Computed values

Q: What does r2SCAN give for SrGa<sub>3</sub>Al in I4mm (remark: doubtful)?
A: The resistivity from phonons at 300 K (in the basal plane) is 15.93 μΩ cm, the resistivity from phonons at 300 K (along c) is 52.73 μΩ cm, the electron-phonon coupling constant λ is 0.353 and the electrons' mean free path at 300 K is 11.63 nm.

Task: estimate the r2SCAN result for Ba<sub>2</sub>Mg<sub>2</sub>As<sub>2</sub>O in I4/mmm.
Answer: formation energy -1.63 eV/atom

Q: What does r2SCAN give for Zn<sub>7</sub>S<sub>2</sub>Se<sub>2</sub>Te<sub>3</sub> in R3m?
A: The density is 5.198 g/cm³, the mean distance to the nearest neighbour is 2.451 Å, the lattice constant a is 4.095 Å, the lattice constant c is 70.11 Å and the mean distance from the Zn site to its 4 nearest neighbours is 2.510 Å.

Q: What does HSE06 give for C40 tantalum digermanide in P6<sub>4</sub>22?
A: The volume is 16.0 Å³/atom.
As measured, it has a volume of 15.79 Å³/atom (diffraction).